Simulation summary

Q: What does r²SCAN give for a Fe-on-Hf substitution (FeHf) in BaHf2O6Sr (Cmmm) (doped with 25% iron)?
A: The lattice constant a is 8.137 Å, the lattice constant b is 8.216 Å, the lattice constant c is 4.084 Å, the mean distance from the doped site to its 6 nearest neighbours is 1.985 Å and the change in volume per atom is -3.989 %.

Task: estimate the GGA-PBEsol result for N substituting for O (3-fold site) in MgV2O6 (C2/m) (16.7% N).
Answer: net spin moment of the cell 1 μB and largest spin moment on one atom 0.535 μB

Q: What does GGA-PBE give for an O4TiW(001) slab (P2/c) (7.3 Å thick film)?
A: The work function is 4.46 eV.

Task: estimate the GGA-PBE result for a NiAs-type chromium monotelluride(10-10) slab (7.2 Å thick film).
Answer: surface energy 0.38 J/m2

Q: What does LDA give for a (100) film of ordered PtGe0.5Si0.5 (~8 Å slab cut parallel to {110} of the tetragonal parent structure, with Ti occupying the outermost Ge sites)?
A: The theoretical band gap is 0.00 eV.

Q: What does PBE+D3(BJ) give for a sheet of Se8Sn3Ta (P2/m) (1 ML)?
A: The mean distance to the nearest neighbour is 2.662 Å, the height between the outermost atoms is 3.305 Å, the lattice constant a is 3.723 Å and the lattice constant b is 13.44 Å.

Q: What does MACE-MPA-0 (machine-learned potential) give for GeO8Si2Sn (Immm)?
A: The volume is 9.6 Å³/atom.

Task: estimate the GGA-PBEsol result for an As2BiGa2In(11-20) slab (P3m1) (4.3 Å thick film).
Answer: theoretical smallest direct gap 1.361 eV

Q: What does GGA-PBE give for an AsPTa(100) slab (C2/m) (12.1 Å thick film)?
A: The work function is 4.65 eV.

Q: What does GGA-PBE give for a neutral vacant Au site (VAu) (8-fold site) in Au5La2Pd5 (P-3m1) (36-site supercell, all Δμ = 0 relative to the elemental phases)?
A: The formation energy is 0.84 eV.

Task: estimate the GGA-PBEsol result for a Ti-on-Mn substitution (TiMn) in FeMnNi2 (Pmmm) (on 1 of 8 sublattice sites).
Answer: lattice constant a 2.484 Å, lattice constant b 3.548 Å, lattice constant c 4.948 Å, mean distance from the doped site to its 12 nearest neighbours 2.523 Å and change in volume per atom 0.655 %

Task: estimate the GGA-PBE result for C2CsKPt (P3m1).
Answer: volume 27.7 Å³/atom

Task: estimate the GGA-PBEsol result for an ordered Hf0.5Zr0.5N(11-20) slab (P-6m2) (9.4 Å thick film).
Answer: density of states within about 0.2 eV of the Fermi level 0.510 states/eV per atom

Task: estimate the GGA-PBE result for As12Ir2LaMn2 (C2/m).
Answer: volume 18.3 Å³/atom

Q: What does GGA-PBEsol give for CrSi (P213)?
A: The density of states within about 0.2 eV of the Fermi level is 0.981 states/eV per atom, the spin polarisation near the Fermi level is 14.45 % and the largest spin moment on one atom is 0.572 μB.

Task: estimate the PBE+D3(BJ) result for a neutral H interstitial in GaSe (P-6m2) (32-atom cell).
Answer: largest shift of a host atom 0.341 Å

Q: What does HSE give for sodium niobate (R3c)?
A: The theoretical widest gap near the Fermi level is 4.150 eV and the theoretical gap between filled and empty levels is 4.150 eV.
Experiment gives NaNbO3 (perovskite, Pbcm) a band gap of 3.3 eV.

Q: What does SevenNet-l3i5 (machine-learned potential) give for Al3N8Sc4Y (Pm)?
A: The volume is 10.9 Å³/atom.

Task: estimate the PET-OMat-S (machine-learned potential) result for manganese pyrovanadate (C2/m).
Answer: bulk modulus 97 GPa

Task: estimate the GGA-PBEsol result for a Hf-on-Zr substitution (HfZr) in AsCuSiZr (P4/nmm) (doped with 12.5% hafnium).
Answer: density of states within about 0.4 eV of the Fermi level 0.205 states/eV per atom

Task: estimate the LDA result for the (001) surface of FeB (Pnma) (3.9 Å film).
Answer: work function 5.14 eV
When FeB (Pnma) is measured, the work function is 3.6 eV.

Q: What does GGA-PBE give for a neutral Te-on-Se antisite (3-fold site) in a sheet of ScSb3Se2Te4 (20-atom cell) (remark: doubtful)?
A: The ionization energy is 4.80 eV.

Task: estimate the GGA-PBE result for a distrontium cuprate(001) slab (Immm) (19.0 Å thick film).
Answer: theoretical band gap 0.00 eV
Experiment gives bulk Sr2CuO3 (Immm) an optical gap of 1.5 eV (roughly, the absorption edge, at an unstated temperature).

Q: What does GGA-PBEsol give for a (0001) film of zinc (~7 Å thick)?
A: The lattice constant a is 2.612 Å, the mean distance to the nearest neighbour is 2.612 Å and the height between the outermost atoms is 4.693 Å.

Task: estimate the GGA-PBE result for ordered Ge0.125Si0.875 (Cmm2).
Answer: theoretical band gap 0.18 eV

Q: What does LAK give for Bi substituting for Te in Te (P3121) (1 in 27) (remark: doubtful: it includes the strain energy of another functional's geometry)?
A: The substitution energy is 0.32 eV.

Task: estimate the rVV10 result for a Te-on-I substitution (TeI) (site 3 of 6) in 6H-lead iodide (on 1 of 24 sublattice sites).
Answer: net spin moment of the cell 1 μB and largest spin moment on one atom 0.305 μB

Q: What does rev-vdW-DF2 give for a neutral Mo antisite on the Te site (MoTe) in ordered MoS1.5Te0.5 (P3m1) (24 atoms/cell)?
A: The net spin moment of the cell is 1.996 μB and the largest spin moment on one atom is 1.305 μB.

Task: estimate the LDA result for stishovite (SiO2) (P42/mnm).
Answer: lattice constant a 4.163 Å, lattice constant c 2.673 Å, density 4.308 g/cm³, mean distance to the nearest neighbour 1.760 Å and shortest distance between two atoms 1.760 Å
In experiments on it, a = 4.18, c = 2.667 Å (stishovite) and the density is 4.28 g/cm³ (stishovite, ambient conditions).

Q: What does rev-vdW-DF2 give for GeSn3Si2N8 (Pm) (remark: doubtful: it includes the strain energy of another functional's geometry)?
A: The energy of mixing from GeSi5N8 and GeSn5N8 in the Pm structure is 71.02 meV/atom.

Q: What does SevenNet-0 (machine-learned potential) give for a neutral vacant As site (VAs) in NaCl-type scandium arsenide (supercell of 32 atoms, under scandium-rich conditions)?
A: The formation energy is -0.15 eV.

Task: estimate the r²SCAN result for CoNi5Pd2Si8 (Pm).
Answer: mean distance from Pd to its 10 nearest neighbours 2.583 Å